BaCu₂O₂ (I4₁/amd); PBEsol+D3(BJ); theoretical direct band gap: 1.297 eV
Ag₂ZnSnS₃Te (Cm); MS2; theoretical direct band gap: 0.248 eV
CdSnO3 (Pnma); DSH; theoretical direct band gap: 3.200 eV; vs experiment: optical gap 3.0 eV (at an unstated temperature)
molybdenum(IV) selenide (P6̄m2), at a pressure of 1 GPa; DD-PBE0; theoretical direct band gap: 1.895 eV; vs experiment: MoSe2 (P63/mmc) at ambient pressure: smallest direct gap 1.42 eV (bulk)
RbYS₂ (R3̄m), sheared by +3.6% between the [112̄0] and [0001] axes; HSE06@PBE; theoretical direct band gap: 4.057 eV
Mg5HgSe3Te3 (P3m1); r²SCAN; theoretical direct band gap: 1.068 eV
ordered PbCdS₁.₅Te₀.₅ (P4mm); HSE06; theoretical direct band gap: 1.165 eV
cubic perovskite KYbF3 (Pm-3m); HSE06 (remark: 4f levels left out); theoretical direct band gap: 8.508 eV; median energy of optical transitions: 19.03 eV
Cs2BaSrTe2F2 (P4mm); SCAN0; theoretical direct band gap: 2.703 eV
C₁₀H₈N₂ (P2₁/c), uniaxial [001] strain of +2%; HSE06+D3; theoretical direct band gap: 4.218 eV
Cs₂LiRhF₆ (P3̄m1); DD-r²SCANH; theoretical direct band gap: 7.839 eV
AlSeCl (Pmmn), at 2 GPa; HSE06+D3; theoretical direct band gap: 2.239 eV
Hf₂Sn₃S₆Se₄ (P3m1), at a pressure of 3 GPa; r²SCANh; theoretical direct band gap: 1.977 eV
C₄H₁₀N₂O₄ (Pccn), -2% equibiaxial strain in (010); rVV10; theoretical direct band gap: 4.943 eV
C₈H₁₄O₆S₂ (P1̄); r²SCAN+D3(BJ)-ATM; theoretical direct band gap: 5.032 eV
FeN₃O₃Br (P6₃mc), at a pressure of 2 GPa; DD-r²SCANH; theoretical direct band gap: 3.621 eV
GaAl₅P₄Sb₂ (Cm); r²SCAN; theoretical direct band gap: 0.993 eV
CdAl₂SiO₆ (R3); PBEsol; theoretical direct band gap: 3.548 eV
Ba2AlNbO6 (Fm-3m); HSE06; theoretical direct band gap: 4.621 eV; shear modulus (VRH average): 104.3 GPa; E_VRH: 261.4 GPa; c11: 267.3 GPa; c12: 130.9 GPa; c44: 138.7 GPa
ordered Sn₀.₅Ge₀.₅Se₀.₅Te₀.₅ (R3m), +2% equibiaxial strain in (101̄0); HSE06; theoretical direct band gap: 0.742 eV; total energy per atom referenced to zero strain: 3.672 meV atom⁻¹; average of the two in-plane principal stresses (tension taken as positive): 1.107 GPa
Rb₂NbSeCl₅ (I4mm); HSE06; theoretical direct band gap: 2.730 eV; median energy of optical transitions: 8.327 eV
BSc₃N₄ (Imm2); HSE12s; theoretical direct band gap: 2.822 eV
Ba₃Be₃As₂PH₃ (R3), +2.4% biaxial strain in (101̄0), no Poisson relaxation; TASK; theoretical direct band gap: 2.871 eV
PbZn₅Te₆ (P3m1); PBEsol; theoretical direct band gap: 1.116 eV
LaCu₂BiO₂Se₂ (Cmm2), in the LaCu₂BiO₂Te₂ lattice; HSE06; theoretical direct band gap: 1.189 eV; median energy of optical transitions: 4.858 eV
Ag₂VPO₆ (C2/m), +2% equibiaxial strain in (100); HSE06; theoretical direct band gap: 3.468 eV; total energy per atom referenced to zero strain: 5.167 meV atom⁻¹; average of the two in-plane principal stresses (tension taken as positive): 3.487 GPa
Ti₂HfS₄Se₂ (Cm); r²SCAN+D3(BJ); theoretical direct band gap: 0.444 eV
C₁₂H₈AgN₅Te₃ (C2); DD-r²SCANH; theoretical direct band gap: 1.778 eV
AgAu3Hg4S4 (P-1), +3% biaxial strain in the (100) plane, other dimensions held; HSE06; theoretical direct band gap: 1.956 eV; total energy per atom referenced to zero strain: 6.933 meV atom⁻¹; average of the two in-plane principal stresses (tension taken as positive): 1.259 GPa
Li2Ta2SeTe3 (P3m1), at 4 GPa; LDA; theoretical direct band gap: 1.028 eV
ordered AlP₀.₁₂₅As₀.₆₂₅Sb₀.₂₅ (R3m); r²SCANh; theoretical direct band gap: 1.651 eV
ordered In₀.₇₅Ga₀.₂₅Te₀.₅S₀.₅ (F222); HSE06; theoretical direct band gap: 0.406 eV